Computed values

Task: estimate the r²SCAN result for cubic AgSn (#221).
Answer: volume 22.1 Å³/atom

Q: What does PBE give for Co2PdNi2 (R-3m) (+2% biaxial strain in the (0001) plane)?
A: The magnetic moment is 1.04 μB/atom.

Q: What does PET-OMat-S (machine-learned potential) give for tetragonal NiW (#123)?
A: The lowest optical phonon at the zone centre (negative if imaginary) is 165.4 cm⁻¹.

Task: estimate the PBEsol result for monoclinic SbGaBN₃ (#8).
Answer: density 6.213 g/cm³, mean distance to the nearest neighbour 1.725 Å, lattice constant a 10.60 Å, lattice constant b 2.973 Å, lattice constant c 4.440 Å and β of the conventional cell 111.0 °

Task: estimate the rev-vdW-DF2 result for trigonal W₃ReS₅Se₃ (#156).
Answer: density of states within about 0.4 eV of the Fermi level 0.231 states/eV per atom

Q: What does r2SCAN+rVV10 give for trigonal In₂GaAs₂Sb (#156) (using the In₂GaP₂Sb cell parameters)?
A: The density of states within about 0.2 eV of the Fermi level is 0.041 states/eV per atom.

Q: What does LDA give for rhombohedral Zr₂Ti₄NbN₇ (#166) (under 6 GPa)?
A: The volume is 9.8 Å³/atom.

Task: estimate the PBE result for PbSi3C2Ge2 (Pm) (+1% uniaxial strain along [001]).
Answer: volume 17.6 Å³/atom

Q: What does r²SCAN give for HfNi3 (P63/mmc)?
A: The formation energy is -0.50 eV/atom.

Q: What does PET-OMat-S (machine-learned potential) give for TaNb3N4 (Pm)?
A: The volume is 13.3 Å³/atom.

Q: What does PBEsol give for monoclinic MnZnS₂ (#8) (under biaxial strain of +1.5% in the (010) plane)?
A: The volume is 19.8 Å³/atom.

Q: What does r²SCAN give for Rb2PdCl6 (Fm-3m) (on the lattice of Cs2PdCl6)?
A: The electron effective mass is 1.13 m_e.

Q: What does r²SCAN give for orthorhombic Ta₃VW₂N₆ (#25)?
A: The lattice constant a is 2.903 Å, the lattice constant b is 8.507 Å, the lattice constant c is 4.998 Å, the density is 14.06 g/cm³, the mean distance to the nearest neighbour is 2.178 Å and the shortest distance from N to its first shell of neighbours is 2.167 Å.

Q: What does PBE give for hollandite-type KIr₄O₈ (#87) (under biaxial strain of -2% in the (001) plane) (remark: doubtful)?
A: The density of states within about 0.4 eV of the Fermi level is 0.522 states/eV per atom and the energy relative to the unstrained cell is 6.772 meV/atom.

Task: estimate the r²SCAN result for a sheet of ScSbTe3.
Answer: electron affinity 4.83 eV

Q: What does LDA give for trigonal B₂NAs (#156)?
A: The volume is 9.4 Å³/atom.

Q: What does PBEsol give for a two-dimensional structure of Hf₃VSe₈ (remark: doubtful)?
A: The formation energy is -1.10 eV/atom.

Task: estimate the r2SCAN+D3(BJ) result for trigonal ordered CuIn₀.₅Ga₀.₅O₂ (#164).
Answer: bulk modulus 156 GPa

Q: What does PBE give for B20 MnSi (#198) (uniaxial [110] strain of +3%, laterally clamped)?
A: The mean distance to the nearest neighbour is 2.306 Å, the shortest distance from Si to its first shell of neighbours is 2.289 Å and the longest distance from Si to its first shell of neighbours is 2.883 Å.

Q: What does GW (G0W0@LDA) give for wurtzite AlSb (#186)?
A: The calculated band gap is 1.29 eV.
As measured, AlSb (F-43m) has a band gap of 1.6 eV (300 K).

Q: What does MACE-MPA-0 (machine-learned potential) give for rhombohedral MgInAlO₄ (#160) (under biaxial strain of +0.8% in the (0001) plane)?
A: The energy relative to the unstrained cell is 1.220 meV/atom and the mean in-plane stress, positive in tension is 2.088 GPa.

Task: estimate the MACE-MPA-0 (machine-learned potential) result for rhombohedral ordered Cd₀.₈Zn₀.₂S₀.₆Se₀.₄ (#160) (+2.4% (0001) biaxial strain, out-of-plane dimension fixed).
Answer: energy relative to the unstrained cell 9.524 meV/atom and mean in-plane stress, positive in tension 2.273 GPa

Task: estimate the PET-OMAD-S (machine-learned potential) result for monoclinic ordered In₀.₅Ga₀.₅TlSe₂ (#10).
Answer: volume 25.1 Å³/atom

Task: estimate the HSE06@PBE result for a sheet of InBr.
Answer: electron affinity 2.46 eV

Task: estimate the PET-OMat-S (machine-learned potential) result for tetragonal K₃TaO₈ (#121).
Answer: volume 16.0 Å³/atom

Task: estimate the PBEsol result for cubic CaB₆ (#221).
Answer: bulk modulus 153 GPa
Measurements on it find a bulk modulus of 170 GPa (powder, synchrotron XRD in a diamond anvil cell at room temperature).

Task: estimate the PBE result for tetragonal ordered SrHf₀.₅Zr₀.₅O₃ (#124).
Answer: formation energy -3.34 eV/atom

Q: What does PET-OMat-S (machine-learned potential) give for rhombohedral CoNi₂TeO₆ (#146) (+3% (0001) biaxial strain, out-of-plane dimension fixed)?
A: The energy relative to the unstrained cell is 22.15 meV/atom and the mean in-plane stress, positive in tension is 10.22 GPa.

Task: estimate the PBEsol result for orthorhombic ordered SrZr₀.₅Ti₀.₅O₃ (#25) (remark: doubtful: it includes the strain energy of another functional's geometry).
Answer: formation energy -3.40 eV/atom

Q: What does rev-vdW-DF2 give for monoclinic W₃Ag (#10) (under 7.5 GPa)?
A: The volume is 15.8 Å³/atom.

Task: estimate the PBEsol result for LuTeF (R-3m).
Answer: calculated smallest direct gap 0.723 eV

Q: What does PBE give for hexagonal RbVF₃ (#194)?
A: The electron effective mass is 0.60 m_e.